{"compound": "LaOs2", "space_group": "P63/mmc", "method": "PBE", "spin contribution to the Os magnetic moment [Bohr magnetons]": 0.00}
{"compound": "Al3CeNi2", "space_group": "P6/mmm", "method": "rVV10", "formation energy from the elements [eV atom⁻¹]": -0.61}
{"compound": "Heusler Rh2MnGe", "space_group": "Fm-3m", "method": "PBE", "formation energy from the elements [eV atom⁻¹]": -0.42}
{"compound": "ferruccite (NaBF4)", "space_group": "Cmcm", "method": "r²SCAN+rVV10", "a-axis lattice constant [angstrom]": 6.705, "unit cell dimension b [angstrom]": 6.014, "unit-cell edge length c [angstrom]": 6.709, "measured": "a = 6.842, b = 6.272, c = 6.795 Å (293 K, synchrotron powder XRD, on the paper's own axes)"}
{"compound": "PbCu2O2", "space_group": "C2/c", "method": "optB88-vdW", "a-axis lattice constant [angstrom]": 8.199, "unit cell dimension b [angstrom]": 8.415, "unit-cell edge length c [angstrom]": 6.089, "β angle [degrees]": 132.52, "measured": "a = 8.223, b = 8.289, c = 6.015 Å (diffraction, on the paper's own axes)"}
{"compound": "AlCaF6Li", "space_group": "P-31c", "method": "r2SCAN", "polycrystalline shear modulus G [GPa]": 39.0, "E_iso [GPa]": 99.7, "Poisson's ratio (polycrystalline average)": 0.278, "elastic modulus C11 [GPa]": 124, "elastic modulus C12 [GPa]": 45.9, "elastic modulus C13 [GPa]": 54.8, "measured": "Young's modulus = 96 GPa (trigonal, 300 K)"}
{"compound": "Ga4Se7Sn", "space_group": "Pc", "method": "r²SCAN+rVV10", "theoretical direct gap E_g^dir [eV]": 2.21, "measured": "band gap = 2.55 eV"}
{"compound": "alpha-BLi3O3", "method": "HSEsol", "remark": "of the electrons alone, at long wavelengths", "RI": 1.58, "optical birefringence": 0.0670}
{"compound": "delafossite CuFeO2", "space_group": "R-3m", "method": "r²SCAN+D4", "a-axis lattice constant [angstrom]": 3.018, "unit-cell edge length c [angstrom]": 17.065, "measured": "a = 3.04, c = 17.12 Å (F5_1 type)"}
{"compound": "NaOsO3", "space_group": "Pnma", "method": "revTPSS", "average volume per atom [Å^3/atom]": 11.0}
{"compound": "CsMnBr3", "space_group": "P63/mmc", "method": "BEEF-vdW", "polycrystalline shear modulus G [GPa]": 5.51, "E_iso [GPa]": 14.4, "Poisson's ratio (polycrystalline average)": 0.308, "elastic modulus C11 [GPa]": 21.6, "elastic modulus C12 [GPa]": 8.0, "elastic modulus C13 [GPa]": 5.0}
{"compound": "hexagonal GaMnPt", "method": "rVV10", "a-axis lattice constant [angstrom]": 4.379, "unit-cell edge length c [angstrom]": 5.565, "measured": "a = 4.334, c = 5.583 Å (single crystal, 300 K, single-crystal X-ray diffraction)"}
{"compound": "rock-salt CNb", "space_group": "Fm-3m", "method": "r2SCAN", "longitudinal velocity of sound [km/s]": 8.80, "transverse speed of sound [km/s]": 5.27, "T_D [K]": 771, "measured": "Debye temperature = 761 K (NaCl type, calorimetric)"}
{"compound": "Nb4AlC3", "space_group": "P63/mmc", "method": "OFR2", "elastic modulus C33 [GPa]": 360, "elastic modulus C44 [GPa]": 166, "elastic modulus C66 [GPa]": 152}
{"compound": "Nb2S11Tl4", "space_group": "P-1", "method": "optB86b-vdW", "average volume per atom [Å^3/atom]": 25.5, "measured": "volume = 25.44 Å³/atom (diffraction)"}
{"compound": "vulcanite CuTe", "space_group": "Pmmn", "method": "B3LYP", "remark": "it relaxed far from the starting structure", "formation energy from the elements [eV atom⁻¹]": -0.09, "measured": "formation enthalpy = -23.19 kJ/mol, or -0.1202 eV/atom (powder, 298 K, high-speed emf)"}
{"compound": "MnP-type NiSi", "space_group": "Pnma", "method": "B3LYP", "elastic modulus C33 [GPa]": 239, "elastic modulus C44 [GPa]": 113, "elastic modulus C66 [GPa]": 114}
{"compound": "C15 LaRh2", "method": "r²SCAN+D4", "magnetic moment [μB per atom]": 0.00}
{"compound": "alpha-Bi2O2(SeO3)", "space_group": "Aem2", "method": "HSE06", "average volume per atom [Å^3/atom]": 16.5, "measured": "volume = 15.91 Å³/atom (293 K, diffraction)"}
{"compound": "K2Mn(SO4)2·2H2O", "space_group": "P-1", "method": "revPBE+D3", "remark": "D3 may have made this false", "average volume per atom [Å^3/atom]": 12.1, "measured": "volume = 11.94 Å³/atom (diffraction)"}
{"compound": "SmPd2Al3", "space_group": "P6/mmm", "method": "HSE06", "average volume per atom [Å^3/atom]": 17.8, "measured": "volume = 17.76 Å³/atom (diffraction)"}
{"compound": "rock-salt LaN", "space_group": "Fm-3m", "method": "HSE06+D3", "average volume per atom [Å^3/atom]": 17.9, "measured": "volume = 18.50 Å³/atom (diffraction)"}
{"compound": "marcasite-type OsSb2", "method": "B3LYP", "theoretical direct gap E_g^dir [eV]": 1.80}
{"compound": "ClHg", "space_group": "I4/mmm", "method": "optB86b-vdW", "formation energy from the elements [eV atom⁻¹]": -0.66, "measured": "formation enthalpy = -265.4 kJ/mol for Hg2Cl2 (298 K)"}
{"compound": "CdSb", "space_group": "Pbca", "method": "r2SCAN", "bulk modulus K [GPa]": 46}
{"compound": "C14 HfMn2", "space_group": "P63/mmc", "method": "AM05", "magnetic moment [μB per atom]": 0.00}
{"compound": "PbFeO(BO3)", "space_group": "Pnma", "method": "PBEsol", "bulk modulus K [GPa]": 66}
{"compound": "B3Cd4GdO10", "space_group": "Cm", "method": "HSE06+D3", "a-axis lattice constant [angstrom]": 7.878, "unit cell dimension b [angstrom]": 15.607, "unit-cell edge length c [angstrom]": 3.507, "β angle [degrees]": 100.06}
{"compound": "HLiO", "space_group": "P4/nmm", "method": "PBE", "a-axis lattice constant [angstrom]": 3.569, "unit-cell edge length c [angstrom]": 4.600, "measured": "a = 3.56, c = 4.34 Å (tetragonal)"}
{"compound": "Ta4AlC3", "space_group": "P63/mmc", "method": "rVV10", "average volume per atom [Å^3/atom]": 13.1, "measured": "volume = 12.64 Å³/atom (293 K, diffraction)"}
{"compound": "Ni2P", "space_group": "P-62m", "method": "r²SCAN0", "spin contribution to the Ni magnetic moment [Bohr magnetons]": 0.40}
{"compound": "Te3Tl2", "space_group": "Cc", "system": "geometry: r2SCAN-rVV10", "method": "HISS", "theoretical band gap [eV]": 0.84, "measured": "Te3Tl2 (C2/c): band gap = 0.7 eV (single crystal, conductivity and Hall effect)"}